Simulation summary

Rb2N2O3Se2S (Pm), +0.8% (001) biaxial strain
functional: HSE06@PBE
calculated minimum direct band gap: 2.139 eV

Ga2AlN3 (P3m1), ordered P3m1 structure with 33% unlike-atom pairs
functional: HSE06
calculated minimum direct band gap: 3.784 eV
measured: Ga2AlN3 (alloy, P63mc): band gap 4.09 eV (film, photoluminescence peak)

TiHfS2Se2, sheet
functional: SCAN
calculated minimum direct band gap: 1.012 eV

Cd3Pb2Se4Te (Cm)
functional: HSE06@PBE
calculated minimum direct band gap: 1.683 eV

Pb2ZrTiO6 (Pmm2), ε = -4.5% along [010], all other strain components zero
functional: PBE
calculated minimum direct band gap: 2.294 eV

BaPbTi2O6 (Pmm2)
functional: PBE
calculated minimum direct band gap: 2.639 eV

WMo3Te8 (Pmm2), uniaxially strained by +2% along [100]
functional: HSE06@PBE
calculated minimum direct band gap: 1.339 eV

rutile GeO2 (P42/mnm)
functional: revPBE
calculated minimum direct band gap: 0.510 eV
measured: band gap 4.68 eV (rutile)

ScInN2 (C2/m), +0.5% (001) biaxial strain
functional: PBEsol
calculated minimum direct band gap: 1.383 eV

HfSeTe (P6_3mc)
functional: HSE03
calculated minimum direct band gap: 1.038 eV

ScPb2BiO6 (P4/mmm), on the lattice of ScPb2NbO6
functional: HSE06
calculated minimum direct band gap: 1.436 eV

TiSn3O8 (Pmmm), same cell size and shape as HfSn3O8
functional: PBE
calculated minimum direct band gap: 0.866 eV

SrPb2Zr3O9 (Amm2)
functional: HSE06@PBE
calculated minimum direct band gap: 4.503 eV

HfSiGeO6 (P2)
functional: LDA
calculated minimum direct band gap: 4.267 eV

InGaAl2N4 (Pm)
functional: PBE
calculated minimum direct band gap: 1.585 eV

Ge2N2O (Cmc21), +2.4% uniaxial strain along [001]
functional: PBEsol
calculated minimum direct band gap: 2.546 eV

Ge5Si3 (R3m)
functional: B3LYP
calculated minimum direct band gap: 1.754 eV

rutile TiO2
functional: HSEsol
calculated minimum direct band gap: 3.268 eV
measured: smallest direct gap 3.2 eV (rutile)

2H delafossite CuAlO2
functional: GW (G₀W₀@PBEsol)
calculated minimum direct band gap: 3.100 eV

SnSiC2 (P3m1)
functional: HSE06
calculated minimum direct band gap: 2.550 eV

rock-salt PbSe (Fm-3m)
functional: GW (G₀W₀@PBE)
calculated minimum direct band gap: 0.486 eV
measured: smallest direct gap 0.29 eV (rocksalt, 300 K, direct)

zinc-blende InP (F-43m), +1% (001) biaxial strain
functional: AM05
calculated minimum direct band gap: 0.316 eV
measured: unstrained InP (F-43m): band gap 1.35 eV (300 K)

Bi2O2Se (I4/mmm), uniaxially strained by -1.6% along [001]
functional: HSE06@PBE
calculated minimum direct band gap: 2.199 eV

In2SeS (R3m), +1.12% shear, axes [1-100] and [0001]
functional: PBE+D3(BJ)
calculated minimum direct band gap: 0.481 eV

zinc-blende AlSb, uniaxially strained by -1.5% along [001]
functional: GW (G₀W₀@PBE)
calculated minimum direct band gap: 2.311 eV
measured: unstrained AlSb (zincblende, F-43m): smallest direct gap 2.3 eV (295 K, critical point E0, electroreflectance)

CsTlBrF2 (Imm2)
functional: PBE+D3(BJ)
calculated minimum direct band gap: 2.515 eV

GaS (P-6m2)
functional: r²SCAN+D3(BJ)
calculated minimum direct band gap: 2.254 eV
measured: GaS (hexagonal layered, P63/mmc): smallest direct gap 3.1 eV

Ga6P5As (P3m1), +2% biaxial strain in the (0001) plane
functional: LDA
calculated minimum direct band gap: 0.515 eV

cubic BaTiO3
functional: HSE06
calculated minimum direct band gap: 3.159 eV
measured: band gap 3.41 eV (thermal gap from high-temperature equilibrium conductivity (above 600 C), conductivity minimum vs PO2)

rhombohedral KNbO3
functional: HSE06@PBE
calculated minimum direct band gap: 5.219 eV

SnGeSi6 (Cm), +1.6% (010) biaxial strain
functional: PBE
calculated minimum direct band gap: 0.541 eV

BeZnSeTe (P3m1), +3% (0001) biaxial strain, out-of-plane dimension fixed
functional: HSE06@PBE
calculated minimum direct band gap: 2.058 eV